Computed values

[PBE+D3] Au6CSi2 (P-62m, No. 189): electronic density of states near the Fermi level (within about 0.2 eV) = 0.341 states/eV per atom
[DFT (LDA)] Ge2Ga2O5 (P-3m1, No. 164): calculated Eg^dir = 0.926 eV
[DFT-r2SCAN] B2 ScRu: crystal density = 7.404 g/cc, nearest-neighbor distance averaged over all atoms = 2.771 Å, lattice parameter a = 3.199 Å, average distance from the Sc site to its 8 nearest neighbors = 2.771 Å [experimental value: density = 7.4 g/cm³ (B2), a = 3.203 Å (CsCl type)]
[PBE+U] Ag4CrO4 (Cmcm, No. 63): cell volume per atom = 14.9 Å3/atom
[rSCAN] SrZrPt4 (F-43m, No. 216): calculated energy gap = 0.00 eV
[DFT (LDA)] zinc-blende GaP (F-43m), -1% uniaxial strain along [110]: electron band mass = 0.30 mₑ [experimental value: GaP (F-43m): electron mass = 0.25 m_e (n-type, cyclotron mass, B along [100], pulsed-field cyclotron resonance)]
[RPBE] VTiCN (R3m, No. 160), +2% uniaxial strain along [1-100]: calculated energy gap = 0.00 eV
[DFT-PBE] Ni3O4 (Fd-3m, No. 227): cell volume per atom = 9.7 Å3/atom
[DFT-r2SCAN] TiTaAl6 (P4/mmm): formation energy per atom = -0.41 eV atom⁻¹
[DFT-PBEsol] PbCd5Se5Te (Cm, No. 8): mh* (harmonic average over directions) = 1.070 mₑ
[DFT-PBE] LiVSe2 (R-3m, No. 166): DOS at the Fermi level = 1.457 states/eV per atom, mean carrier speed at the Fermi energy = 0.882 10⁵ m/s, spin polarization ratio near the Fermi energy = 100 %, max. atomic spin moment ms = 1.844 μB
[MACE-MPA-0 (machine-learned potential)] La2CoNiSe6 (R-3, No. 148): stiffness matrix element C44 = 17.58 GPa
[DFT-HSE06] RuO4 (C2/c, No. 15): calculated Eg^dir = 3.533 eV
[DFT-PBEsol] SbNbO4 (Pnna, No. 52): calculated energy gap = 2.49 eV [experimental value: SbNbO4 (Pna21): band gap = 3.1 eV (powder, diffuse reflectance)]
[PBE+D3(BJ)] ScInSiS (P3m1): lowest ω_opt(Γ) (< 0 if imaginary) = 80.90 1/cm
[DFT (LDA)] InGaN2 (P3m1, No. 156), -4.5% uniaxial strain along [1-100]: cell volume per atom = 13.0 Å3/atom
[DFT-r2SCAN] AlZr2NbO8 (I-4), -3% uniaxial strain along [001]: mean lateral strain ε_lat = 0.608 %
[DFT (LDA)] h-BN (P63/mmc), -1.6% uniaxial strain along [1-100]: electron band mass = 0.51 mₑ
[DFT-PBE] CdV2O6 (Fm-3m, No. 225), at 15 GPa: lattice parameter a = 7.323 Å, crystal density = 5.249 g/cc, nearest-neighbor distance averaged over all atoms = 1.915 Å, minimum first-shell distance around V = 1.831 Å, d_max from V to its first coordination shell = 1.831 Å, relative volume variation = -6.545 % [experimental value: CdV2O6 (C2/m) at ambient pressure: density = 4280 kg/m³]
[DFT-r2SCAN] LiF, +0.5% uniaxial strain along [001]: strain-induced change in total energy = -0.110 meV per atom, stress along the uniaxial loading direction (positive for tension) = 0.602 GPa
[DFT-PBEsol] Mo3S4Te2, freestanding sheet (remark: doubtful): VBM depth below vacuum = 4.90 eV
[PBEsol+D3] Zn4GeSiO8 (I-4, No. 82), -1% uniaxial strain along [110]: electron band mass = 0.28 mₑ
[DFT-PBE] Li4AgInSn2 (R-3m), -0.75% uniaxial strain along [11-20]: lattice parameter a = 4.731 Å, cell parameter along the c axis = 23.17 Å, crystal density = 5.447 g/cc, nearest-neighbor distance averaged over all atoms = 2.831 Å, minimum first-shell distance around Ag = 2.835 Å, d_max from Ag to its first coordination shell = 2.879 Å
[DFT (LDA)] GeSc2Te4, freestanding sheet, +2.4% biaxial strain in its plane (remark: doubtful): electron work function = 5.18 eV